Calculated properties

Crystal  Space group  System  lab value  Method  Remark  Calculated widest gap near the Fermi level [eV]  Calculated gap between filled and empty levels [eV]
NiO  R-3m  Nb_Ni center, site fraction 1/26  undoped NiO (R-3m): band gap = 4.0 eV (powder, O K-edge x-ray emission and absorption)  DFT (PBEsol)  doubtful: the moment doesn't fit the electron count, so bands are partly filled on this k-mesh  0.669  0.000